First-principles data

Ba₃MnO₄ (space group P2₁, no. 4) was studied in r2SCAN+rVV10, where its volume per atom equals 19.4 Å³ per atom. Within PBE, CaSm₃H₆ (space group R3̄m, no. 166) is found to have a volume per atom of 15.7 Å³ per atom. Within r²SCAN, KRa₂IO₆ (space group C2/m, no. 12) is found to have a volume per atom of 16.8 Å³ per atom. Within r2SCAN+rVV10, LiCuCl₂ (space group C2/m, no. 12) is found to have a volume per atom of 18.6 Å³ per atom. RbK2As (space group Fm-3m) was studied in r²SCAN, where its volume per atom equals 33.8 Å³ per atom. Within r2SCAN+rVV10, alpha-strontium carbodiimide (space group Pnma, no. 62) is found to have a volume per atom of 16.4 Å³ per atom. As measured, SrCN2 (R-3m) has a volume of 17.12 Å³/atom (293 K, diffraction). CrFe₃B₂ (space group Fmm2, no. 42) was studied in PBEsol, where its volume per atom equals 8.6 Å³ per atom. Within r²SCAN, Al₂Si₂O₅F₄ (space group P1, no. 1) is found to have a volume per atom of 10.9 Å³ per atom.